Computed values

With PBEsol, we obtain for BaAl$_{4}$ (space group #139) (at 2 GPa) a volume of 22.2 Å^3/atom.
With PBEsol, we obtain for SnGeSi2O8 (space group P2/m) (+0.75% biaxial strain in the (001) plane) a volume of 9.4 Å^3/atom.
With PET-MAD-S 1.6+D3(BJ) (machine-learned potential), we obtain for Ca$_{2}$SnO$_{4}$ (space group #55) (uniaxial strain ∥ [001]: -1.5%) a volume of 12.8 Å^3/atom. In the lab, unstrained Ca2SnO4 (Pbam) shows a volume of 13.02 Å³/atom (diffraction).
Calculations on TeI (space group Aea2) with PET-OMAD-S+D3(BJ) (machine-learned potential) yield a volume of 33.0 Å^3/atom. Measurements on TeI (P-1) find a volume of 38.41 Å³/atom (diffraction).